Crystal	Symmetry	Case	Theory	Result	experiment
CoFe	R-3m	-	DFT-LDA	net magnetic moment μ 1.83 μB per atom	Fe0.5Co0.5 (Pm-3m): saturation moment per atom 2.42 μB (magnetization)
Li3Co4O4F3	I4/mmm	+2% biaxial strain in the (001) plane	DFT (PBE)	ε_zz (z normal to the (001) plane) -1.779 %	-
Al1 B1 N2	Cm	at p = 12 GPa	rev-vdW-DF2	cell volume per atom 8.8 Å3/atom	-
YSc4N5	C2/m	-	r2SCAN meta-GGA	cell volume per atom 12.1 Å3/atom	-
C1 Hf1 N2 W2	P3m1	at p = 2 GPa	DFT (PBEsol)	near-Fermi-level density of states (DOS, window half-width ≈ 0.4 eV) 0.449 states/eV per atom	-
B2 Co1 Pd5 Tl2	P4/mbm	-	DFT (PBE)	net magnetic moment μ 0.00 μB per atom	-
Pb1 Sn9	C2	-	DFT (PBEsol)	DOS at E_F 0.462 states/eV per atom	-
NbPtSi2	Pmmm	-	AM05	near-Fermi-level density of states (DOS, window half-width ≈ 0.2 eV) 0.568 states/eV per atom; mean Fermi velocity ⟨v_F⟩ 5.013 10⁵ m/s	-